First-principles data

Formula & Space group & Theory & Remark & V/N [Å³/atom] & experiment \\
\hline
half-Heusler niobium iron antimonide & - & r2SCANh & - & 17.1 & - \\
gallium(III) chloride & C2/m, #12 & LDA & - & 26.3 & volume = 29.31 Å³/atom (diffraction) \\
vanadium hemicarbide & Pbcn, #60 & r2SCAN & - & 10.8 & volume = 10.99 Å³/atom (diffraction) \\
palladium thiophosphate & P$\bar{3}$m1, #164 & BLYP & it relaxed far from the starting structure & 55.6 & volume = 22.54 Å³/atom (diffraction) \\
Nb$_4$AlC$_3$ & P6$_3$/mmc, #194 & r2SCAN & - & 13.0 & - \\
hcp yttrium & - & LAK & - & 35.2 & volume = 33.01 Å³/atom (diffraction) \\
α-tin(II) sulfide & Pnma, #62 & HSEsol & - & 23.7 & volume = 24.54 Å³/atom (diffraction) \\
cuprous fluoride & F$\bar{4}$3m, #216 & MACE-MPA-0 (a learned potential that was trained on PBE), at its own relaxed structure and not DFT's & - & 13.8 & - \\
SrCu$_2$O$_2$ & I4$_1$/amd, #141 & r2SCAN & - & 14.6 & - \\
6H-perovskite Ba$_3$MgSb$_2$O$_9$ & - & B3LYP & - & 14.8 & volume = 14.21 Å³/atom (diffraction) \\
Zr$_2$Ag & I4/mmm, #139 & optB88-vdW & - & 21.2 & volume = 21.08 Å³/atom (diffraction) \\
Pt$_2$Al$_3$ & P$\bar{3}$m1, #164 & SCAN & - & 15.6 & - \\
tetragonal dimanganese boride & - & r2SCAN+rVV10 & - & 9.1 & volume = 9.29 Å³/atom (diffraction) \\
Co2TiSi & Fm-3m & revPBE+D3 & - & 11.3 & - \\
iridium sesquisulfide & Pbcn, #60 & HSE06 & - & 15.6 & - \\
RbSc(SeO3)2 & P63mc & HSE06 & - & 17.3 & volume = 16.57 Å³/atom (298 K, diffraction) \\
Cs$_2$ZnGe$_3$Te$_8$ & P2$_1$2$_1$2$_1$, #19 & r2SCANh & - & 38.3 & volume = 35.86 Å³/atom (293 K, diffraction) \\
otavite (CdCO3) & R-3c & r2SCAN0 & - & 11.3 & volume = 11.39 Å³/atom (diffraction) \\
indium tribromide & C2/m, #12 & LAK & - & 32.6 & volume = 30.33 Å³/atom (diffraction) \\
orthorhombic yttrium trifluoride & - & RPBE & - & 13.8 & volume = 11.95 Å³/atom (diffraction) \\
Li$_2$In$_2$SiSe$_6$ & Cc, #9 & r2SCAN+D4 & - & 25.3 & volume = 25.07 Å³/atom (296 K, diffraction) \\
tungsten(VI) chloride & R$\bar{3}$, #148 & HSE06 & - & 34.9 & volume = 25.50 Å³/atom (diffraction) \\
triclinic CuWO4 & P-1 & LAK & - & 11.5 & volume = 11.10 Å³/atom (diffraction) \\
YAuGe & P63mc & r2SCAN+D3 & - & 20.6 & volume = 20.52 Å³/atom (diffraction) \\
LaIr$_3$ & R$\bar{3}$m, #166 & revTPSS & - & 18.1 & - \\
KH & Fm-3m & HSEsol & - & 22.0 & volume = 23.15 Å³/atom (diffraction) \\
double perovskite strontium yttrium tantalate & - & HSE06 & - & 14.0 & volume = 14.04 Å³/atom (293 K, diffraction) \\
Zn$_3$P$_2$S$_8$ & P$\bar{4}$n2, #118 & revTPSS & - & 21.5 & volume = 21.31 Å³/atom (diffraction) \\
Cr3Si-type trimolybdenum silicide & - & HSE06 & - & 14.3 & volume = 14.58 Å³/atom (diffraction) \\
cubic BZO & Pm$\bar{3}$m, #221 & optB88-vdW & - & 15.0 & volume = 14.73 Å³/atom (diffraction) \\
CuSiO$_3$·H$_2$O dioptase & - & LAK & - & 10.1 & volume = 9.34 Å³/atom (diffraction) \\
zirconium tin carbide MAX phase & - & BLYP & - & 18.9 & - \\